DFT results

Compound	Space group	Case	Functional	Remark	Result	measured
Al3PdHf2	R-3m	-	GGA-PBEsol	-	density of states within about 0.2 eV of the Fermi energy 0.888 states/eV per atom; shear modulus (VRH average) 85.11 GPa; polycrystalline Young's modulus (Hill) 212.7 GPa; C11 254.0 GPa; C12 71.50 GPa; C13 88.56 GPa	-
LaRhSi	P4/nmm	-	GGA-PBEsol	-	density of states within about 0.2 eV of the Fermi energy 0.827 states/eV per atom; shear modulus (VRH average) 37.84 GPa; polycrystalline Young's modulus (Hill) 95.73 GPa; C11 159.6 GPa; C12 68.18 GPa; C13 45.91 GPa	-
ordered In0.75Al0.25P0.25Sb0.75	R3m	keeping the Ga3AlPSb3 lattice	rev-vdW-DF2	-	density of states within about 0.2 eV of the Fermi energy 0.036 states/eV per atom	-
Ru2TiSb	P4/mmm	-	HSE	-	density of states within about 0.2 eV of the Fermi energy 0.393 states/eV per atom; average electron speed at the Fermi level 4.156 10⁵ m/s	-
Al2IrRhBa	I-4m2	-	SG4	-	density of states within about 0.2 eV of the Fermi energy 0.272 states/eV per atom; shear modulus (VRH average) 42.95 GPa; polycrystalline Young's modulus (Hill) 108.8 GPa; C11 162.5 GPa; C12 64.59 GPa; C13 46.14 GPa	-
ZrIrCuZn	I-4m2	-	LDA	-	density of states within about 0.2 eV of the Fermi energy 0.487 states/eV per atom; average electron speed at the Fermi level 3.257 10⁵ m/s	-
GaMo6Ti	Amm2	-	r2SCAN+SOC	doubtful: the average over energy may be far from the value at the Fermi level itself, and can even change the other way	density of states within about 0.2 eV of the Fermi energy 0.780 states/eV per atom	-
PtV3Hf2	R-3m	ε_[0001] = +1.5%, uniaxial	HSE	-	density of states within about 0.2 eV of the Fermi energy 0.584 states/eV per atom; total energy per atom referenced to zero strain 2.761 meV per atom; uniaxial stress (+ tensile, − compressive) 3.736 GPa	-
Pt2W	Immm	ε_[100] = -1.5%, uniaxial	GGA-PBEsol	-	density of states within about 0.2 eV of the Fermi energy 0.541 states/eV per atom; average electron speed at the Fermi level 5.864 10⁵ m/s; total energy per atom referenced to zero strain 4.475 meV per atom; uniaxial stress (+ tensile, − compressive) -6.831 GPa	-
MoZrTa2C4	Pmmm	-	GGA-PBEsol	-	density of states within about 0.2 eV of the Fermi energy 0.349 states/eV per atom; shear modulus (VRH average) 209.3 GPa; polycrystalline Young's modulus (Hill) 514.8 GPa; ν (Hill average) 0.230; polycrystalline longitudinal elastic wave velocity vl 7.315 km s⁻¹; speed of sound (shear waves, polycrystal) 4.332 km s⁻¹	-
SnGeSi	P3m1	-	LDA	-	density of states within about 0.2 eV of the Fermi energy 0.044 states/eV per atom	-
VAgGe	P4/nmm	-	r2SCAN+D3(BJ)-ATM	-	density of states within about 0.2 eV of the Fermi energy 0.820 states/eV per atom	-
AuAgS2	C2/m	ε_[100] = +1%, uniaxial	r²SCAN	-	density of states within about 0.2 eV of the Fermi energy 0.090 states/eV per atom	-
Cr2Se3	R-3c	-	PBEsol+SOC	-	density of states within about 0.2 eV of the Fermi energy 0.131 states/eV per atom; maximum local spin moment 3.058 Bohr magnetons; largest absolute orbital contribution to an atom's magnetic moment 0.004 Bohr magnetons	Cr2Se3 (R-3): ordered moment = 2.6 μB (for Cr, 6.5 K, quoted from the magnetic structure study of Adachi et al.)
GaZn2LaGe	Imm2	-	PBEsol+D3(BJ)	-	density of states within about 0.2 eV of the Fermi energy 0.272 states/eV per atom	-
Nb3ZrC4	Pmmm	-	r²SCAN	-	density of states within about 0.2 eV of the Fermi energy 0.345 states/eV per atom	-
WVCN	P3m1	-	r²SCAN	-	density of states within about 0.2 eV of the Fermi energy 0.182 states/eV per atom; average electron speed at the Fermi level 2.804 10⁵ m/s; direction-averaged ωp 1.935 eV; intraband plasma energy for polarisation parallel to the basal plane 1.986 eV; bare c-axis plasma frequency ωp,c 1.829 eV; (ρλ)_avg over directions 40.67 10⁻¹⁶ Ω m²	-
Y2La3Mg	P4/mmm	ε_[110] = -0.75%, uniaxial	optB88-vdW	-	density of states within about 0.2 eV of the Fermi energy 1.470 states/eV per atom; total energy per atom referenced to zero strain 0.145 meV per atom; uniaxial stress (+ tensile, − compressive) -0.157 GPa	-
LuTaC2	R-3m	-	LDA (VWN)	-	density of states within about 0.2 eV of the Fermi energy 0.164 states/eV per atom; average electron speed at the Fermi level 5.368 10⁵ m/s	-
Pd4Se	P-421c	-1% (001) biaxial strain	r2SCAN+SOC	-	density of states within about 0.2 eV of the Fermi energy 0.460 states/eV per atom; total energy per atom referenced to zero strain 1.371 meV per atom; half-trace of the in-plane stress tensor (compression negative) -1.309 GPa	-
Ni2Si	Fm-3m	-	LAK	-	density of states within about 0.2 eV of the Fermi energy 0.689 states/eV per atom; average electron speed at the Fermi level 4.187 10⁵ m/s	-
Ir5Ni	P-6m2	-	GGA-PBEsol	-	density of states within about 0.2 eV of the Fermi energy 1.250 states/eV per atom; shear modulus (VRH average) 148.5 GPa; polycrystalline Young's modulus (Hill) 391.1 GPa; C11 621.8 GPa; C12 219.6 GPa; C13 227.5 GPa	-
ordered Sn0.125Si0.875	P3m1	-	GGA-PBEsol	-	density of states within about 0.2 eV of the Fermi energy 0.109 states/eV per atom	-
SnSTe	C2/m	+0.8% (100) biaxial strain	LDA	-	density of states within about 0.2 eV of the Fermi energy 0.305 states/eV per atom; total energy per atom referenced to zero strain 0.776 meV per atom; half-trace of the in-plane stress tensor (compression negative) 0.591 GPa	-